First-principles data

[r²SCAN] Mn3Nb8O16 (space group Pmna): volume = 12 Å³ per atom
[HSE06+D3] GaClF₂ (space group No. 2): volume = 18 Å³ per atom
[r²SCAN+rVV10] LaNbO₄ (lanthanum niobate) (space group No. 14): volume = 14 Å³ per atom [expt.: LaNbO4 (C2/c): volume = 13.95 Å³/atom (diffraction)]
[HSE06] Zn₃(BO₃)₂ (zinc orthoborate) (space group No. 167): volume = 12 Å³ per atom [expt.: Zn3(BO3)2 (Cc): volume = 11.16 Å³/atom (diffraction)]
[r²SCAN] LaNi4Ga (space group Cmmm): volume = 15 Å³ per atom
[r²SCAN] Ni14IrZn5N4 (space group P4/m): volume = 11 Å³ per atom
[r²SCAN] Ho₄PtAl (space group No. 216): volume = 25 Å³ per atom
[rev-vdW-DF2] Cs3Li2MgPSeS (space group P21/m): volume = 28 Å³ per atom
[r²SCAN] TlDy₁₅O₂₃(O₂) (space group No. 1): volume = 15 Å³ per atom
[r²SCAN] Ba₇Ta₆O₂₁ (space group No. 186): volume = 14 Å³ per atom
[HSEsol] CsAgTe (space group No. 63): volume = 41 Å³ per atom
[r²SCAN+U] Ba2Fe2O5 (space group P21): volume = 15 Å³ per atom